Simulation summary

Within HSE06@PBE, tetragonal Mo2InAgO8 in I-4 (pressure: 20 GPa) is found to have a calculated bandgap of 2.05 eV. Experimentally, Mo2InAgO8 (phase not stated) has an optical gap of 2.25 eV (powder, nanostructure, hydrothermal nanosheets, from absorption edge, UV-vis diffuse reflectance).
tetragonal InYN2 in P4/mmm was studied in SCAN (remark: doubtful), where its density of electronic states g(E) within roughly 0.2 eV on either side of the Fermi level equals 0.016 states/eV per atom.
Within DFT-LDA, trigonal ordered InP0.5Sb0.5 in P3m1 ((0001) in-plane biaxial strain of -0.5%) is found to have a density of electronic states g(E) within roughly 0.2 eV on either side of the Fermi level of 0.055 states/eV per atom, a strain energy of 0.507 meV atom⁻¹ and an avg. in-plane stress (+ = tension) of -0.572 GPa.
Within GGA-PBE, rhombohedral NaPO3 in R-3c ((0001) in-plane biaxial strain of -3%) is found to have a cell volume per atom of 14.1 Å³/atom. As measured, unstrained NaPO3 (P21/c) has a volume of 13.00 Å³/atom (diffraction).
cubic InFe2Tm in Fm-3m was studied in r²SCAN+rVV10, where its net magnetization equals 1.75 μ_B/atom.
Within GGA-PBEsol, monoclinic ordered In0.4Ga0.4Al0.2P in Cm is found to have a heat of formation of -0.34 eV atom⁻¹.
monoclinic ordered Al0.75In0.25N in Cm (-1.5% uniaxial deformation along [010]) was studied in PET-OMat-S (machine-learned potential), where its strain energy equals 2.247 meV atom⁻¹ and its axial stress under uniaxial loading (tensile positive) equals -4.053 GPa.
orthorhombic ordered Na0.5Li0.5Ge in Imm2 was studied in GGA-PBEsol, where its density of electronic states g(E) within roughly 0.2 eV on either side of the Fermi level equals 0.151 states/eV per atom and its mean magnitude of the group velocity on the Fermi surface equals 4.322 10⁵ m/s.
Within r²SCAN, spinel Ti2MnO4 is found to have a density of electronic states g(E) within roughly 0.4 eV on either side of the Fermi level of 0.458 states/eV per atom, a spin polarisation of the electronic states near the Fermi level of -81.89 % and a maximum spin magnetic moment on a single atom of 4.331 μB.
wurtzite GaP in P63mc was studied in DFT-LDA, where its cell volume per atom equals 19.9 Å³/atom. Experiment gives GaP (F-43m) a volume of 20.24 Å³/atom (diffraction).
tetragonal ordered Hf0.5Zr0.5SiO4 in I-4m2 (+1.2% uniaxial deformation along [100]) was studied in GGA-PBE, where its cell volume per atom equals 11.2 Å³/atom.
In4GaP5 in I-4m2 was studied in GGA-PBE, where its density equals 4.492 g/cm^3, its nearest-neighbor distance averaged over all atoms equals 2.529 Å, its lattice parameter a equals 4.147 Å, its cell parameter along the c axis equals 29.41 Å and its average of the 4 shortest interatomic distances from the P site equals 2.543 Å.
rhombohedral ordered Na0.5Li0.5Ta0.5Nb0.5O3 in R3 was studied in GGA-PBE, where its effective mass of electrons equals 1.19 m0.
Within GGA-PBE, tetragonal SnZrO4 in P-4m2 is found to have a cell volume per atom of 11.8 Å³/atom.
Eu2Si5N8 in Pmn21 was studied in PBE+U, where its lattice parameter a equals 5.744 Å, its unit-cell edge length b equals 6.877 Å and its cell parameter along the c axis equals 9.395 Å. In the lab, it shows a = 5.713, b = 6.819, c = 9.337 Å (powder X-ray diffraction, on the paper's own axes).
GaS in P63mc was studied in r²SCAN+D3(BJ)-ATM, where its calculated smallest direct gap equals 2.270 eV. In experiments on GaS (P63/mmc), the smallest direct gap is 2.79 eV (powder, diffuse reflectance).
Within r²SCAN, Sr2ZrSnO6 in P4/mmm (remark: doubtful: it includes the strain energy of another functional's geometry) is found to have a heat of formation of -3.05 eV atom⁻¹.
Within PBE+U, monoclinic FeMnCd3O5 in Cm is found to have a maximum spin magnetic moment on a single atom of 4.600 μB.
cubic GaGe in F-43m was studied in GGA-PBEsol, where its cell volume per atom equals 23.1 Å³/atom.
W2C in P-31m was studied in GGA-PBEsol, where its cell volume per atom equals 12.4 Å³/atom.
trigonal AlBN2 in P3m1 was studied in GGA-PBE, where its lattice parameter a equals 2.860 Å, its cell parameter along the c axis equals 9.391 Å, its density equals 3.285 g/cm^3, its nearest-neighbor distance averaged over all atoms equals 1.665 Å, its shortest bond length from B to its first coordination sphere equals 1.523 Å and its longest B bond length in the first coordination shell equals 1.733 Å.
triclinic Li3Te4SbO12 in P1 was studied in HSE, where its calculated smallest direct gap equals 3.797 eV.
Within AM05, monoclinic LaKC2O6 in Cm ((001) in-plane biaxial strain of +1.5%) is found to have a cell volume per atom of 13.8 Å³/atom.
monoclinic CoPt5Si2Ge in Pm was studied in GGA-PBEsol, where its shortest bond length from Co to its first coordination sphere equals 2.314 Å and its longest Co bond length in the first coordination shell equals 2.364 Å.
L12 InLa3 was studied in r²SCAN+SOC (remark: without LO-TO splitting), where its highest-frequency Γ mode without LO–TO splitting equals 98 cm⁻¹.
NbP in P-6m2 (+0.75% biaxial strain in the (0001) plane) was studied in GGA-PBEsol, where its density of electronic states g(E) within roughly 0.2 eV on either side of the Fermi level equals 0.273 states/eV per atom, its mean magnitude of the group velocity on the Fermi surface equals 3.213 10⁵ m/s, its strain energy equals 1.508 meV atom⁻¹ and its avg. in-plane stress (+ = tension) equals 2.091 GPa.
orthorhombic PbSe in Cmcm (pressure: 4 GPa) was studied in rev-vdW-DF2, where its lattice parameter a equals 4.163 Å, its unit-cell edge length b equals 11.49 Å, its cell parameter along the c axis equals 4.405 Å, its density equals 9.025 g/cm^3, its nearest-neighbor distance averaged over all atoms equals 2.820 Å and its shortest bond length from Se to its first coordination sphere equals 2.820 Å. Experimentally, PbSe (clausthalite, Fm-3m) at ambient pressure has a density of 8.284 g/cm³ (single crystal).
orthorhombic Nb5Hf3N8 in Fmm2 (biaxially strained by +3% in the (001) plane, cell otherwise fixed) was studied in MACE-MPA-0 (machine-learned potential), where its strain energy equals 42.58 meV atom⁻¹ and its avg. in-plane stress (+ = tension) equals 18.89 GPa.
VMoSeTe3 in P-3m1 (on the lattice of WMoSeTe3) was studied in rev-vdW-DF2, where its nearest-neighbor distance averaged over all atoms equals 2.653 Å and its average of the 6 shortest interatomic distances from the V site equals 2.684 Å.
α-Mg3Bi2 in P-3m1 was studied in GGA-PBE (remark: doubtful), where its Hill shear modulus equals 13.10 GPa, its VRH Young's modulus equals 35.12 GPa, its C11 equals 59.72 GPa, its C12 equals 32.59 GPa, its C13 equals 19.85 GPa and its C33 equals 67.73 GPa. In the lab, it shows a shear modulus of 13.4 GPa (resonant ultrasound spectroscopy) and a Young's modulus of 36 GPa (by resonant ultrasound spectroscopy).
Within GLLB-SC, monoclinic ordered Ga0.4Al0.6Sb in Cm ((001) in-plane biaxial strain of -1.5%) is found to have an effective mass of electrons of 0.17 m0.
Within PET-OMAD-S (machine-learned potential), hexagonal Al3Hf2C4 in P63/mmc is found to have a heat of formation of -0.53 eV atom⁻¹.